Calculated properties

Zr₃S₄Te₂ in P3̄m1 by TPSS => computed bandgap 0.00 eV
Ag4TeS7 in P1, +3.6% biaxial strain in the (001) plane, other dimensions held by DD-RSH-CAM => computed min. direct gap 2.912 eV
Ga₃In₂N₅ in I4̄m2, at a pressure of 2 GPa by TASK => computed min. direct gap 1.373 eV; vs experiment: Ga3In2N5 (alloy, P63mc): band gap = 2.05 eV (film, optical transmission)
YHSeS in Pm by rVV10 => electron effective mass 1.09 m₀
calcium indate in Cmcm by r2SCAN+D3(BJ) => computed min. direct gap 2.478 eV; vs experiment: CaIn2O4 (Pnma): band gap = 3.2 eV (powder, approximate, RuO2-loaded photocatalyst)
Ru₃Mo₅ in P4/mmm by DFT-r2SCAN => computed bandgap 0.00 eV
Al₆PAs₄Sb in P3m1 by DFT-PBEsol => hole effective mass (harmonic mean over directions) 0.283 m₀, G_VRH 36.67 GPa, Young's modulus E in the Hill approximation 93.65 GPa, elastic stiffness constant C11 123.9 GPa, elastic stiffness constant C12 48.00 GPa
TbNaO₂ in I4₁/amd, +1% biaxial strain parallel to (001) by DFT-PBEsol => average volume per atom 13.7 Å^3/atom